{"formula": "HfNiGeSi", "sg": "Pm", "case": "under biaxial strain of +1.2% in the (001) plane", "xc": "DFT-PBE", "cell volume per atom [Å³/atom]": 16.0}
{"formula": "Fe2Co2PtNi3", "sg": "P4mm", "case": "-3% strain applied along the [001] axis", "xc": "DFT-PBE", "a [Å]": 3.672, "c lattice constant [Å]": 6.958, "ρ_calc [g/cm³]": 10.63, "average distance from each atom to its closest neighbor [Å]": 2.488, "shortest Fe–neighbor distance in the first coordination shell [Å]": 2.455, "maximum first-shell Fe–neighbour separation r_max [Å]": 2.619}
{"formula": "TaNbC2", "sg": "R-3m", "case": "-1.5% biaxial (0001) strain at constant perpendicular cell length", "xc": "MS2", "density of states N(E) averaged over approximately EF ± 0.2 eV [states/eV per atom]": 0.308, "average Fermi velocity [10⁵ m/s]": 8.081}
{"formula": "W3Mo2", "sg": "Fmmm", "xc": "revTPSS", "density of states N(E) averaged over approximately EF ± 0.2 eV [states/eV per atom]": 0.497}
{"formula": "MgZnTe2", "sg": "P3m1", "xc": "DFT-PBE", "remark": "without LO-TO splitting", "highest phonon wavenumber at q = 0 (without LO–TO splitting) [cm⁻¹]": 251}
{"formula": "TiMoSi2", "sg": "Pmm2", "xc": "MACE-MPA-0 (machine-learned potential)", "remark": "doubtful: it relaxed to a cell whose proportions differ from the given one's by over 8%", "bulk modulus K [GPa]": 175}
{"formula": "Cs2LiAsBr6", "sg": "P4/mmm", "xc": "DFT-PBEsol", "formation enthalpy [eV/atom]": -1.33}
{"formula": "GaAlP2", "sg": "P-4m2", "xc": "DFT (LDA)", "remark": "without LO-TO splitting", "highest phonon wavenumber at q = 0 (without LO–TO splitting) [cm⁻¹]": 441}
{"formula": "alpha-NaH2N", "sg": "Fddd", "case": "+4.5% strain applied along the [001] axis", "xc": "DFT-PBE", "CBM effective mass [m_e]": 0.45}
{"formula": "Ge2SiN4", "sg": "Cc", "case": "-3% strain applied along the [010] axis", "xc": "DFT-r2SCAN", "a [Å]": 6.842, "length of lattice vector b [Å]": 9.163, "c lattice constant [Å]": 5.804, "ρ_calc [g/cm³]": 5.170, "average distance from each atom to its closest neighbor [Å]": 1.771, "shortest N–neighbor distance in the first coordination shell [Å]": 1.725}
{"formula": "HfTiC2", "sg": "R-3m", "case": "under biaxial strain of -1.5% in the (0001) plane", "xc": "DFT-PBE", "cell volume per atom [Å³/atom]": 11.2}
{"formula": "ScInAl2O6", "sg": "R3", "case": "-3% biaxial (0001) strain at constant perpendicular cell length", "xc": "DFT-PBEsol", "CBM effective mass [m_e]": 0.45}
{"formula": "pre-perovskite PTO", "sg": "I4/m", "xc": "optB88-vdW", "CBM effective mass [m_e]": 1.06}
{"formula": "indium", "sg": "R-3m", "xc": "DFT-PBEsol", "cell volume per atom [Å³/atom]": 25.7, "expt.": "In (I4/mmm): volume 26.14 Å³/atom (diffraction)"}
{"formula": "CoPd", "sg": "P4/mmm", "case": "spins ferromagnetic", "xc": "DFT-PBEsol", "remark": "doubtful: it includes the strain energy of another functional's geometry", "formation enthalpy [eV/atom]": 0.11}
{"formula": "CoNi2Cu2", "sg": "R3m", "xc": "DFT-PBEsol", "magnetization M [μ_B/atom]": 0.44}